{"formula": "β-tungstic oxide", "sg": "Pbcn", "case": "+1.2% [001] uniaxial strain", "xc": "PET-OMat-S (machine-learned potential)", "volume [Å³ per atom]": 14, "measured": "unstrained WO3 (P21/c): volume 13.22 Å³/atom (diffraction)"}
{"formula": "orthorhombic Mg4SSe2Te", "sg": "C222", "case": "-1.6% [001] uniaxial strain", "xc": "PET-OMat-S (machine-learned potential)", "volume [Å³ per atom]": 28}
{"formula": "monoclinic GaPt2Pd4La2", "sg": "C2/m", "xc": "PET-OMat-S (machine-learned potential)", "volume [Å³ per atom]": 19}
{"formula": "monoclinic TiSi2O6", "sg": "C2", "case": "+1.2% [010] uniaxial strain", "xc": "rigid-ion Morse (force field)", "volume [Å³ per atom]": 15}
{"formula": "Ag5F4I", "sg": "I4/m", "case": "+0.75% biaxial strain in the (001) plane", "xc": "r²SCAN", "volume [Å³ per atom]": 17}
{"formula": "tetragonal TaTl2NaSe4", "sg": "I-42m", "xc": "r²SCAN", "volume [Å³ per atom]": 30}
{"formula": "orthorhombic PbZrO3 (lead zirconium oxide)", "sg": "Amm2", "case": "-1.5% [001] uniaxial strain", "xc": "r2SCAN+SOC", "volume [Å³ per atom]": 15, "measured": "unstrained PbZrO3 (Amm2): volume 14.36 Å³/atom (diffraction)"}
{"formula": "monoclinic SnPb3SeSTe2", "sg": "Pm", "case": "Pm ordered phase, 20% dissimilar pairs", "xc": "HSE", "volume [Å³ per atom]": 31}
{"formula": "trigonal Ga3Au4Sb3", "sg": "P3m1", "xc": "GGA-PBEsol", "volume [Å³ per atom]": 22}
{"formula": "alpha-WLa2O6", "xc": "optB88-vdW", "volume [Å³ per atom]": 15, "measured": "volume 15.04 Å³/atom (298 K, diffraction)"}
{"formula": "trigonal Hf4Si2CN", "sg": "P-3m1", "xc": "HSE12s", "volume [Å³ per atom]": 15}
{"formula": "Ti3In", "sg": "I4/mmm", "xc": "r²SCAN", "volume [Å³ per atom]": 18}
{"formula": "monoclinic NbTaLa2O8", "sg": "C2", "case": "(100)-plane biaxial strain: +1.6%", "xc": "r²SCAN", "volume [Å³ per atom]": 14}
{"formula": "tetragonal NiCo3Mn4", "sg": "P4/mmm", "xc": "MEAM (force field)", "volume [Å³ per atom]": 11}
{"formula": "Ni5GaAs", "sg": "P4/mmm", "xc": "SevenNet-0 (machine-learned potential)", "volume [Å³ per atom]": 12}
{"formula": "tetragonal VZr3CN3", "sg": "P4/mmm", "xc": "GGA-PBEsol", "remark": "not the ground state", "volume [Å³ per atom]": 11}
{"formula": "hexagonal MnMg6As2", "sg": "P-62c", "xc": "MACE-MPA-0 (machine-learned potential)", "remark": "not the ground state", "volume [Å³ per atom]": 20}
{"formula": "monoclinic TaSnVS6", "sg": "Cm", "xc": "r2SCAN+D3(BJ)", "volume [Å³ per atom]": 21}
{"formula": "MgAu2Ga", "sg": "P63/mmc", "case": "+0.5% biaxial strain in the (11-20) plane", "xc": "GGA-PBEsol", "volume [Å³ per atom]": 18, "measured": "unstrained MgAu2Ga (P63/mmc): volume 17.91 Å³/atom (297 K, diffraction)"}
{"formula": "trigonal Pb6SSe4Te", "sg": "P3m1", "case": "(0001)-plane biaxial strain: -1.2%", "xc": "SevenNet-0 (machine-learned potential)", "volume [Å³ per atom]": 30}
{"formula": "Sr2SeI2", "sg": "R-3m", "xc": "PBEsol+D3(BJ)", "volume [Å³ per atom]": 35}
{"formula": "LiSb3O4Br2", "sg": "Amm2", "case": "+2% biaxial strain in the (100) plane", "xc": "r²SCAN", "volume [Å³ per atom]": 18}
{"formula": "tetragonal Zn4CoHf5", "sg": "P4/mmm", "xc": "GGA-PBEsol", "volume [Å³ per atom]": 17}
{"formula": "rhombohedral In3VO6", "sg": "R3", "case": "(10-11)-layered antiferromagnetic order", "xc": "GGA-PBEsol", "volume [Å³ per atom]": 12}
{"formula": "orthorhombic Cu2CdGeS4 (copper cadmium germanium sulfide)", "sg": "Pmn2_1", "case": "at 12 gigapascals", "xc": "SevenNet-0 (machine-learned potential)", "volume [Å³ per atom]": 18, "measured": "Cu2CdGeS4 (Pmn21) at ambient pressure: volume 19.85 Å³/atom (diffraction)"}
{"formula": "tetragonal La2Ba2O5", "sg": "P4/mmm", "xc": "TM", "volume [Å³ per atom]": 20}
{"formula": "rhombohedral InCdAsTe", "sg": "R3m", "xc": "GGA-PBEsol", "volume [Å³ per atom]": 31}
{"formula": "orthorhombic Lu2S3 (lutetium(III) sulfide)", "sg": "Pnma", "xc": "r2SCAN+D3(BJ)", "volume [Å³ per atom]": 20}
{"formula": "tetragonal Ga5PtU", "sg": "P4/mmm", "xc": "r²SCAN", "volume [Å³ per atom]": 18}
{"formula": "tetragonal In7P5As2", "sg": "I-4m2", "xc": "GFN1-xTB (tight binding)", "volume [Å³ per atom]": 27}
{"formula": "cubic Ta3Zr", "sg": "Fm-3m", "xc": "r²SCAN", "volume [Å³ per atom]": 19}
{"formula": "monoclinic C8H4N2", "sg": "P2_1/c", "case": "at 1.5 gigapascals", "xc": "rVV10", "volume [Å³ per atom]": 10, "measured": "C8H4N2 (P21/c) at ambient pressure: volume 11.77 Å³/atom (293 K, diffraction)"}